First-principles data

Pt6Y2Ge in C2/m by the Boltzmann equation for a metal (on r²SCAN's electron-phonon coupling, with PBEsol's spin-orbit correction) → r2SCAN electron mean free path at room temperature, including any spin-orbit correction 7.9 nm, phonon-limited electrical resistivity at room temperature 31.40 μΩ-cm, electrical resistivity of a square nanowire 8 nm wide at room temperature (r2SCAN, with any SOC correction) 53.6 μΩ-cm, Drude momentum relaxation time of electrons at room temperature in r2SCAN, with any spin-orbit coupling correction included 15.1 fs, resistivity anisotropy ρ_max/ρ_min (r2SCAN, with any spin-orbit correction) 1.44, ρph(300 K) along the best-conducting direction (r2SCAN, SOC-corrected where applicable) 25.82 μΩ-cm
antiperovskite AlSc3N by phonons alone in r²SCAN, at 300 K → r2SCAN electron mean free path at room temperature, including any spin-orbit correction 8.8 nm, phonon-limited electrical resistivity at room temperature 22.53 μΩ-cm [experimental value: AlSc3N (Pm-3m): resistivity = 41.2 μΩ cm (single crystal, film, 295 K)]
GaZn2Ni in P6_3/mmc by phonons alone in r²SCAN, at 300 K → r2SCAN electron mean free path at room temperature, including any spin-orbit correction 15.3 nm, resistivity due to phonon scattering at room temperature, calculated with the r2SCAN functional and any correction for spin-orbit interaction 7.84 μΩ-cm
Ca2N in R-3m by phonons alone in r²SCAN, at 300 K → r2SCAN electron mean free path at room temperature, including any spin-orbit correction 34.1 nm, resistivity due to phonon scattering at room temperature, calculated with the r2SCAN functional and any correction for spin-orbit interaction 9.83 μΩ-cm